DFT results

formula	space group	case	experimental value	method	remark	result
GdPd2In3	P6/mmm, no. 191	-	-	r2SCAN meta-GGA	-	density of states within about 0.2 eV of the Fermi energy 0.421 states/eV per atom; spin polarization near the Fermi level -9.74 %; largest local spin magnetic moment μ_spin 6.867 μ_B
Cs2UO4	I4/mmm, no. 139	(001)-plane biaxial strain: +2.25%, cell clamped out of plane	-	DFT (PBEsol)	without LO-TO splitting	highest phonon wavenumber at q = 0 (without LO–TO splitting) 682 cm^-1
TaTi5	P6/mmm, no. 191	-	-	MACE-MPA-0 (machine-learned potential)	-	ΔH_f 0.0 eV per atom
WMo2NbSe8	P3m1, no. 156	-	-	r²SCAN+D3(BJ)	-	computed band-gap energy 0.0 eV
Sn3Cl2Br4	P-3m1	-	-	HSE06 hybrid DFT	-	computed min. direct gap 2.979 eV; median optical transition energy 6.045 eV
RbLiMoO4	P31c, no. 159	-	-	r2SCAN meta-GGA	-	computed min. direct gap 4.995 eV
BaAg2MnS4	I222, no. 23	shear strain of +2.25% between the [001] and [100] directions	-	DFT (PBEsol)	-	computed band-gap energy 0.0 eV
CaMgGa2Al	I-4m2, no. 119	-	-	DFT (PBEsol)	-	elastic tensor component C33 132.8 GPa; elastic tensor component C44 46.69 GPa; Poisson's ratio (Voigt–Reuss–Hill average) 0.198; aggregate compressional wave velocity V_P 5.547 km s⁻¹; polycrystalline shear wave velocity 3.403 km s⁻¹; θ_D from elastic constants 408.2 K
C4H5F3O3	P-1	at 6 GPa	-	PBEsol+D3(BJ)	-	m_h* (harmonic average over directions) 2.304 m0
Ca2OF2	P-3m1	-	-	r2SCAN meta-GGA	without LO-TO splitting	highest phonon wavenumber at q = 0 (without LO–TO splitting) 411 cm^-1
Zr2TiS4Se2	P3m1, no. 156	-	-	N12-SX	-	computed min. direct gap 0.781 eV
Fe2Pt5Zn	I4/mmm, no. 139	ferromagnetic (110) sheets with alternating magnetization	-	DFT (PBEsol)	-	density of states within about 0.4 eV of the Fermi energy 0.871 states/eV per atom; largest local spin magnetic moment μ_spin 2.881 μ_B; energy relative to the ferromagnetically initialized state 95.67 meV per Fe atom
Sn	Pm-3n, no. 223	-	Sn (Fd-3m): band gap 0 eV (at an unstated temperature)	DFT-LDA	-	computed band-gap energy 0.0 eV
La2RhNiB2N2	P-4m2	-	-	PET-OMat-S (machine-learned potential)	-	lowest optical phonon frequency at Γ (imaginary shown as negative) 113.3 cm^-1
Pb3Sn3Se4Te2	C2/m	+4.5% shear strain between [010] and [001]	-	r2SCAN meta-GGA	-	ΔE vs. the undeformed cell 3.332 meV atom⁻¹; shear stress 0.786 GPa
AgRu	P4/mmm, no. 123	-	-	DFT (PBEsol)	-	volumetric mass density 11.61 g/cc; mean nearest-neighbour (NN) spacing 2.616 Å; lattice parameter along the a axis 2.616 Å; unit-cell edge length c 4.365 Å; mean Ru-site bond distance (CN = 12) 2.780 Å
In6Al2O	Fm-3m, no. 225	-	-	DFT (PBEsol)	-	volumetric mass density 6.306 g/cc; mean nearest-neighbour (NN) spacing 2.552 Å; lattice parameter along the a axis 9.281 Å; first-shell ⟨d⟩ at the In site 2.343 Å
Au3Cu	Pmmn	-	-	MACE-MPA-0 (machine-learned potential)	-	θ_D from elastic constants 154.6 K
Pd5Cu	P4/mmm, no. 123	-	-	MACE-MPA-0 (machine-learned potential)	-	incompressibility 140 GPa
K2CdSiTe4	Fmm2, no. 42	(010)-plane biaxial strain: +2.25%, cell clamped out of plane	-	optPBE-vdW	-	computed min. direct gap 0.839 eV
UFe4Si4	I4/m, no. 87	under biaxial strain of +1.2% in the (001) plane	-	DFT (PBEsol)	not the ground state	density of states within about 0.2 eV of the Fermi energy 1.202 states/eV per atom; spin polarization near the Fermi level 49.27 %; largest local spin magnetic moment μ_spin 1.773 μ_B; ΔE vs. the undeformed cell 2.791 meV atom⁻¹; half-trace of the in-plane stress tensor (compression negative) 2.757 GPa
RuWMoO8	Cm, no. 8	under biaxial strain of -1.5% in the (100) plane	-	DFT (PBEsol)	-	longest W–neighbour distance in the first coordination sphere 2.140 Å; out-of-plane strain ε_⊥ for the (100) orientation 1.063 %
Be8CoIrAl2	P-4m2, no. 115	at 1.5 GPa	-	DFT (PBEsol)	-	average volume per atom 9 Å³/atom
LaOH	F-43m	-	-	PBEsol+U+SOC	-	computed min. direct gap 3.590 eV
Ba2PrRuO6	P4/mmm, no. 123	+1.5% uniaxial strain parallel to [100]	-	DFT (PBEsol)	-	unit-cell edge length c 4.169 Å; volumetric mass density 6.961 g/cc; mean nearest-neighbour (NN) spacing 2.202 Å; d_min(Ru–first shell) 1.982 Å; longest Ru–neighbour distance in the first coordination sphere 2.084 Å; average lateral strain -0.447 %
LuBiO2	R-3m, no. 166	-	-	HSE06 hybrid DFT	doubtful: it includes the strain energy of another functional's geometry	ΔH_f -2.5 eV per atom
hexagonal Rb2MnF6	-	ferromagnetically ordered	Rb2MnF6 (P63mc): volume 15.67 Å³/atom (diffraction)	DFT (PBEsol)	-	average volume per atom 16 Å³/atom
CrRh4NiAl2	P4/mmm, no. 123	-	-	DFT-LDA	-	net magnetic moment μ 0.4 μB/atom
tetragonal BaCoS2	-	-	-	PBEsol+DMFT	-	largest screened d-shell local moment in the paramagnetic phase 1.318 μ_B; maximum instantaneous local moment of a d shell 1.797 μ_B; quasiparticle mass enhancement factor m*/m_b 3.146
Ta2WPtSe8	P-6m2, no. 187	-	-	rev-vdW-DF2	-	average volume per atom 21 Å³/atom
AuNi4	Immm	-	-	BEEF-vdW	doubtful: it includes the strain energy of another functional's geometry	ΔH_f 0.1 eV per atom
Mg2SbAs3	Cmc21, no. 36	at 1 GPa	-	HSE06 hybrid DFT	-	CBM effective mass 0.36 m0